DFT results

| Compound | Symmetry | Functional | Calculated band-gap energy [eV] | experiment |
|---|---|---|---|---|
| cubic perovskite PbSnO3 | Pm-3m | GW (G₀W₀@PBE) | 2.06 | PbSnO3 (Fd-3m): band gap = 2.8 eV (powder, UV-vis diffuse reflectance) |
| CdPbS2 | P-4m2 | HSE06@PBE | 1.72 | - |